DFT results

With LAK, we obtain for WRuNi2 (space group I-4m2, no. 119) a volume per atom of 13.1 A^3/atom. With DFT-LDA, we obtain for calcite-type zinc(II) carbonate (at 3 GPa) a volume per atom of 8.8 A^3/atom. In the lab, ZnCO3 (R-3c) at ambient pressure shows a volume of 9.39 Å³/atom (diffraction). With r2SCAN meta-GGA, we obtain for Ga5N2As3 (space group I-4m2) a volume per atom of 17.4 A^3/atom. With PET-OMat-S (machine-learned potential), we obtain for In2Al2N3Sb (space group Pm, no. 6) (+3% isotropic strain within the (100) plane) a volume per atom of 17.7 A^3/atom. Calculations on D019 MoRh3 (space group P63/mmc) with DFT-LDA yield a volume per atom of 13.5 A^3/atom. Experiment gives it a volume of 14.02 Å³/atom (diffraction). With DFT (PBEsol), we obtain for BeCd2Te3 (space group P3m1) (-1.2% biaxial strain in the (0001) plane) a volume per atom of 29.5 A^3/atom. With HSE06+D3(BJ), we obtain for Zr2SnPtSe8 (space group P3m1) (+2% biaxial strain in the (0001) plane) a volume per atom of 23.5 A^3/atom. Calculations on LaZnAl (space group Imm2, no. 44) with HSE06 hybrid DFT yield a volume per atom of 23.3 A^3/atom. Calculations on HgSnS2 (space group R-3m, no. 166) with DFT (PBEsol) yield a volume per atom of 21.8 A^3/atom. With r2SCAN meta-GGA, we obtain for TiCoAl2 (space group P4/mmm) a volume per atom of 13.6 A^3/atom. With DFT (PBEsol), we obtain for wurtzite beryllium telluride a volume per atom of 22.1 A^3/atom. Calculations on SrFe2Sb2 (space group P-3m1) with DFT (PBEsol) yield a volume per atom of 23.1 A^3/atom. Calculations on W2MoS6 (space group Cm, no. 8) with rVV10 yield a volume per atom of 18.5 A^3/atom. Calculations on MgCuP (space group P6_3mc, no. 186) with DFT-LDA yield a volume per atom of 14.4 A^3/atom. Calculations on Nb6WAl (space group Cmmm, no. 65) with TM yield a volume per atom of 17.2 A^3/atom. Calculations on PbNbNO2 (space group I4cm, no. 108) with DFT (PBEsol) yield a volume per atom of 13.5 A^3/atom.